BaSrSi (F-43m) / HSE12 / calculated band gap 0.74 eV
KCuF2 (R-3m) / DFT (PBEsol) / B0 23 GPa
MgMoO4 (P21/c) / HISS / Debye temperature from elastic constants 241.4 K
Ga2Al2N3Sb (P3m1), under 5 GPa pressure / MS2 / mean density of states in a window of roughly ±0.2 eV centred on EF 0.147 states/eV per atom
B4P2AsSb (P-4m2) / AFQMC / cohesive energy 4.742 eV atom⁻¹
rhombohedral KNbO3 (R3m), +1% uniaxial strain along [1-100] / PET-OMAD-S+D3(BJ) (machine-learned potential) (remark: doubtful: the cells may differ in a second way, such as a distortion that only some of them made, so their differences needn't come from the stated change) / volume 12.6 Å^3/atom [experimental value: unstrained KNbO3 (P4mm): volume = 12.98 Å³/atom (diffraction)]
FrBiBr6 (R-3), (11-20) plane strained biaxially by +1.5% / DFT (PBEsol) / calculated band gap 0.00 eV
K2TlCl3 (Immm), (100) plane strained biaxially by +1.5% / DFT (r2SCAN) / lowest zone-centre optic mode frequency (negative when imaginary) 45.11 cm^-1
ZnYPd2 (P4/mmm) / DFT (r2SCAN) / in-plane ρ0 × λ (⊥ c) 12.67 10⁻¹⁶ Ω m² / ρλ along the c-axis 11.46 10⁻¹⁶ Ω m²
Zn7Se6Te (Imm2) / DFT (PBEsol) / me* 0.09 m₀
LaPt3 (Pm-3m), lattice fixed to that of LaSn3 / DFT (PBEsol) (remark: doubtful) / average band velocity magnitude at EF 3.190 10⁵ m/s
Ti3S2Te4 (P3m1) / HISS / mean density of states in a window of roughly ±0.2 eV centred on EF 0.180 states/eV per atom